Compound  Space group  Theory  Remark  Result  observed
Fe7Co24Sn  Pm-3m  r2SCAN  -  largest atom-resolved magnetic moment 2.97 Bohr magnetons; net magnetization 1.99 T; spin polarization ratio at the Fermi energy (absolute value) 51 %; lowest energy among non-FM spin configurations, referenced to FM 144 meV per magnetic atom  -
Ti2Zn2Al  I4/mmm  r2SCAN  -  largest atom-resolved magnetic moment 0.54 Bohr magnetons; net magnetization 0.00 T; spin polarization ratio at the Fermi energy (absolute value) 0.00 %; lowest energy among non-FM spin configurations, referenced to FM -6 meV per magnetic atom  -
Ba3Fe2O6  I4/mmm  r2SCAN+rVV10  -  largest atom-resolved magnetic moment 3.56 Bohr magnetons; net magnetization 0.00 T; lowest energy among non-FM spin configurations, referenced to FM -230 meV per magnetic atom  -
MnReF6  R-3  r2SCAN+rVV10  -  largest atom-resolved magnetic moment 4.19 Bohr magnetons; net magnetization 0.22 T  -
YNi3  R-3m  r2SCAN  -  largest atom-resolved magnetic moment 0.38 Bohr magnetons; net magnetization 0.14 T; spin polarization ratio at the Fermi energy (absolute value) 36 %; lowest energy among non-FM spin configurations, referenced to FM 4 meV per magnetic atom  ordered moment = 0.065 μB (for Ni, neutron diffraction), saturation moment per atom = 0.04 μB
Al7Ta16SbO48  Fmmm  r2SCAN  the magnetic order is undecided  largest atom-resolved magnetic moment 0.18 Bohr magnetons; net magnetization 0.03 T; lowest energy among non-FM spin configurations, referenced to FM -5 meV per magnetic atom  -
ErMoF6  P312  r2SCAN+U  4f moments left out; the magnetic order is undecided  largest atom-resolved magnetic moment 1.77 Bohr magnetons; net magnetization 0.29 T; lowest energy among non-FM spin configurations, referenced to FM 0.0 meV per magnetic atom  -
Fe11O12  P-1  r2SCAN+U+rVV10  -  largest atom-resolved magnetic moment 3.87 Bohr magnetons; net magnetization 0.00 T; lowest energy among non-FM spin configurations, referenced to FM -54 meV per magnetic atom  -
Y27BN26  Fm-3m  r2SCANh  the magnetic order is undecided  largest atom-resolved magnetic moment 1.04 Bohr magnetons; net magnetization 0.03 T  -
Hf2Zn3Al  R-3m  r2SCAN  the magnetic order is undecided  largest atom-resolved magnetic moment 0.38 Bohr magnetons; net magnetization 0.00 T; spin polarization ratio at the Fermi energy (absolute value) 0.00 %; lowest energy among non-FM spin configurations, referenced to FM -2 meV per magnetic atom  -
BeFe8Ga7Te8O48  P1  HSE06  the magnetic order is undecided  largest atom-resolved magnetic moment 4.12 Bohr magnetons; net magnetization 0.02 T  -
AuIn15Se16S8  Cm  r2SCAN+rVV10  -  largest atom-resolved magnetic moment 0.34 Bohr magnetons; net magnetization 0.02 T  -
CuIn5O8  F-43m  r2SCAN+rVV10  the magnetic order is undecided  largest atom-resolved magnetic moment 0.20 Bohr magnetons; net magnetization 0.01 T; spin polarization ratio at the Fermi energy (absolute value) 90 %; lowest energy among non-FM spin configurations, referenced to FM 2 meV per magnetic atom  -
Sr3MnRuO7  Cmcm  r2SCAN  -  largest atom-resolved magnetic moment 2.84 Bohr magnetons; net magnetization 0.00 T; spin polarization ratio at the Fermi energy (absolute value) 0.00 %; lowest energy among non-FM spin configurations, referenced to FM -42 meV per magnetic atom  -
Ag16Hg7TiSn8Se8S24  Cm  r2SCAN+rVV10  the magnetic order is undecided  largest atom-resolved magnetic moment 0.67 Bohr magnetons; net magnetization 0.01 T; spin polarization ratio at the Fermi energy (absolute value) 6 %; lowest energy among non-FM spin configurations, referenced to FM 0.0 meV per magnetic atom  -
GdBi3  P63/mmc  r2SCAN  -  largest atom-resolved magnetic moment 7.16 Bohr magnetons; net magnetization 0.00 T; spin polarization ratio at the Fermi energy (absolute value) 0.00 %; lowest energy among non-FM spin configurations, referenced to FM -13 meV per magnetic atom  -
VRhAs  Pnma  r2SCAN  -  largest atom-resolved magnetic moment 1.98 Bohr magnetons; net magnetization 0.00 T; lowest energy among non-FM spin configurations, referenced to FM -179 meV per magnetic atom  -
Sc7In8NbF48  R-3  r2SCAN  the magnetic order is undecided  largest atom-resolved magnetic moment 1.03 Bohr magnetons; net magnetization 0.02 T; lowest energy among non-FM spin configurations, referenced to FM 0.0 meV per magnetic atom  -
Bi3SiO7  P63  r2SCAN  the magnetic order is undecided  largest atom-resolved magnetic moment 0.15 Bohr magnetons; net magnetization 0.08 T; spin polarization ratio at the Fermi energy (absolute value) 71 %  -
Ni2Pt7  P-31m  r2SCAN  -  largest atom-resolved magnetic moment 1.25 Bohr magnetons; net magnetization 0.00 T; spin polarization ratio at the Fermi energy (absolute value) 0.00 %; lowest energy among non-FM spin configurations, referenced to FM -21 meV per magnetic atom  -
Mn31InN32  I4/mmm  r2SCAN  -  largest atom-resolved magnetic moment 3.40 Bohr magnetons; net magnetization 0.09 T; spin polarization ratio at the Fermi energy (absolute value) 4 %; lowest energy among non-FM spin configurations, referenced to FM -117 meV per magnetic atom  -
ScCo3  Pm-3m  r2SCAN  -  largest atom-resolved magnetic moment 1.52 Bohr magnetons; net magnetization 0.86 T; spin polarization ratio at the Fermi energy (absolute value) 86 %; lowest energy among non-FM spin configurations, referenced to FM 122 meV per magnetic atom  -
Sc2FeSi2  C2/m  r2SCAN  -  largest atom-resolved magnetic moment 1.90 Bohr magnetons; net magnetization 0.00 T; spin polarization ratio at the Fermi energy (absolute value) 0.00 %; lowest energy among non-FM spin configurations, referenced to FM -69 meV per magnetic atom  -
Zr6FeTe2  P-62m  r2SCAN  the magnetic order is undecided  largest atom-resolved magnetic moment 1.82 Bohr magnetons; net magnetization 0.08 T; spin polarization ratio at the Fermi energy (absolute value) 3 %  -